DFT results

According to RPBE, FeGe2LaMn (I-4m2) (+1.5% [110] uniaxial strain) (remark: doubtful) has a net moment of 0.46 μB/atom.
According to PBEsol, SiSn (Cm) has a mean distance from the Sn site to its 4 nearest neighbours of 2.679 Å.
According to PW91, a sheet of S2V (both in-plane lattice constants changed by +2.4%) has a spin polarisation near the Fermi level of 0.51 % and a mean in-plane stress, positive in tension of 2.045 N/m.
According to PBEsol, α-MnS (fixed MnSe cell) has a net moment of 2.23 μB/atom.
According to PBE, Hf2N (P42/mnm) (+1% [001] uniaxial strain) has a mean transverse strain of -0.218 %.
According to PBEsol, GaInMgO4 (R3m) (+1.5% (0001) biaxial strain) has an energy relative to the unstrained cell of 4.027 meV/atom and a mean in-plane stress, positive in tension of 3.813 GPa.
According to PBE, C2NbSi (R3m) (shear strain of +6.75% between the [1-100] and [11-20] directions) has a mean distance to the nearest neighbour of 1.951 Å, a shortest distance from Si to its first shell of neighbours of 1.904 Å and a longest distance from Si to its first shell of neighbours of 1.960 Å.
At the rev-vdW-DF2 level, Mo3ReS4Te4 (Pm) (+1.6% biaxial strain in the (001) plane) shows a density of states within about 0.4 eV of the Fermi level of 0.387 states/eV per atom, an energy relative to the unstrained cell of 6.241 meV/atom and a mean in-plane stress, positive in tension of 2.916 GPa.
At the GW (G₀W₀@LDA) level, GeO4Sn (Cmmm) shows a calculated band gap of 2.45 eV.
At the PBEsol level, TiNbCo6 (P4/mmm) (+0.75% biaxial strain in the (001) plane) shows a density of states within about 0.2 eV of the Fermi level of 1.136 states/eV per atom, an energy relative to the unstrained cell of 1.252 meV/atom and a mean in-plane stress, positive in tension of 2.531 GPa.
At the MACE-MPA-0+D3(BJ) (machine-learned potential) level, YAlO3 (I4/mcm) (at 16 GPa) shows a volume of 9.4 Å³/atom. In the lab, YAlO3 (P63/mmc) at ambient pressure shows a volume of 12.34 Å³/atom (diffraction).
At the r²SCAN level, AlB2N6Sc3 (Cm) shows a mean distance from the Sc site to its 4 nearest neighbours of 2.108 Å.